First-principles data

With DFT (LDA), we obtain for MgS (space group P63mc) (biaxially strained by -2% in the (0001) plane) a calculated minimum direct band gap of 3.421 eV.

Calculations on InTe (space group P63/mmc) with DFT (LDA) (remark: without LO-TO splitting) yield an ω_max(Γ) of 210 cm^-1.

With PBE+D3(BJ), we obtain for GaTe (space group R3m) an E_f of -0.3 eV per atom. In the lab, GaTe (C2/m) shows a formation enthalpy of -78 kJ/mol, or -0.40421 eV/atom (298 K, calorimetry).

Calculations on InPbS (space group R-3m) (pressure: 3 GPa) with DFT (LDA) yield a cell volume per atom of 25 Å^3/atom.

Calculations on Na3Cl2Br (space group P-6m2) (-3% biaxial strain in the (0001) plane) with DFT (r2SCAN) yield a cell volume per atom of 22 Å^3/atom.

Calculations on layered hexagonal AlN (space group P63/mmc) (-1.5% biaxial strain in the (10-10) plane) with HSE06@PBE yield a calculated energy band gap of 4.7 eV. In experiments on unstrained AlN (wurtzite, P63mc), the band gap is 6.28 eV (300 K).

With SevenNet-l3i5 (machine-learned potential), we obtain for CaTi2GeO6 (space group Fm-3m) a B0 of 191 GPa.

Calculations on ordered Hf0.75Ti0.25S2 (space group P2/m) with DFT (LDA) (remark: doubtful: it includes the strain energy of another functional's geometry) yield an E_f of -1.6 eV per atom.

Calculations on ZrGeO4 (space group Cmmm) with DFT-PBEsol yield a B0 of 218 GPa. When ZrGeO4 (I41/a) is measured, the bulk modulus is 238 GPa.

With PET-OMat-S (machine-learned potential), we obtain for ZrGe4SiN8 (space group C2/m) a minimum optical phonon frequency ω_min at the Γ point (imaginary modes negative) of 69.06 cm^-1.

With DFT (LDA), we obtain for TiReS2Se2 (space group Pm) (biaxially strained by -2% in the (001) plane) a calculated energy band gap of 0.0 eV.

With GFN1-xTB (tight binding), we obtain for anatase TiO2 a cell volume per atom of 10 Å^3/atom. In experiments on it, the volume is 11.36 Å³/atom (diffraction).